When Ba3As2O8 (R-3m) is measured, the volume is 15.63 Å³/atom (diffraction). Within GGA-PBEsol, Ba3As2O8 (R-3m) is found to have a volume of 15.5 Å³ per atom.
When unstrained CdS (zincblende, F-43m) is measured, the band gap is 2.4 eV (300 K, direct). Within GGA-PBEsol, zincblende CdS (+2% uniaxial strain along [001], other dimensions held) is found to have a theoretical band gap of 0.95 eV.
NbW (Fd-3m) (-3% uniaxial strain along [001]) was studied in r²SCAN, where its volume equals 16.6 Å³ per atom.
As measured, Bi2GeO5 (orthorhombic, Cmc21) has an optical gap of 3.35 eV (powder, nanostructure, from absorption edge near 370 nm, nanosheet microflowers, UV-vis diffuse reflectance). Within HISS, Bi2GeO5 (Cmc2_1) is found to have a theoretical band gap of 4.34 eV.
LiBiOSe (P4/nmm) was studied in r²SCAN, where its volume equals 17.8 Å³ per atom.
GaAl2B2As5 (R3m) was studied in PET-OMat-S (machine-learned potential) (remark: without LO-TO splitting), where its highest zone-center phonon equals 653 cm⁻¹.
Mg4ZnSe5 (R-3m) was studied in r²SCAN, where its lowest optical phonon at the zone centre (negative if imaginary) equals 45.84 cm⁻¹, its mean electronic relative permittivity equals 6.485 and its long-wavelength refractive index (mean over directions) equals 2.546.
TiNbSi2As2 (P4mm) was studied in r²SCAN, where its volume equals 15.9 Å³ per atom.